In the lab, V2ZnO4 (I41/amd) shows an ordered moment of 0.65 μB (for V, 1.8 K, neutron powder diffraction). With optB86b-vdW, we obtain for tetragonal V2ZnO4 a DOS within ~0.4 eV of EF of 0.601 states/eV per atom and a largest local spin magnetic moment μ_spin of 1.536 Bohr magnetons.